First-principles data

PBE run on nickelphosphide (Ni₃P) finished: spin magnetic moment μS on the nickel atom = 0.00 μ_B
DD-r2SCANH with spin-orbit coupling run on Tl2Hg3Te4 in C2/c, on the r2SCAN+rVV10 structure finished: calculated band-gap energy = 1.16 eV [expt.: optical gap = 0.9 eV (at an unstated temperature)]
optB86b-vdW run on AlB2-type ZrB₂ in P6/mmm finished: unit-cell parameter a = 3.166 Å, lattice parameter c = 3.538 Å [expt.: a = 3.169, c = 3.53 Å]
r²SCAN run on CdI2-type TiTe₂ finished: unit-cell parameter a = 3.798 Å, lattice parameter c = 6.922 Å [expt.: a = 3.77, c = 6.49 Å (hexagonal)]
optB86b-vdW run on IrSe₂ in Pnma finished: average volume per atom = 19.9 Å³/atom [expt.: volume = 19.35 Å³/atom (diffraction)]
MACE-MPA-0 (a learned potential that was trained on PBE), at its own relaxed structure and not DFT's run on C15 YFe₂ finished: ΔHf = -0.07 eV per atom
r²SCAN run on cubic Cs₂KMnF₆ finished: average volume per atom = 18.4 Å³/atom
PBEsol run on Zr₂Ga in I4/mcm finished: magnetic moment = 0.00 Bohr magnetons per atom